GeS [R3m] by DFT-PBEsol => computed smallest direct gap 0.281 eV; vs lab value: GeS (Pnma): smallest direct gap = 1.6 eV (single crystal, room-temperature absorption)
BaSrHf2O6 [Fm-3m], -3% (001) biaxial strain by vdW-DF-cx => computed band gap 3.5 eV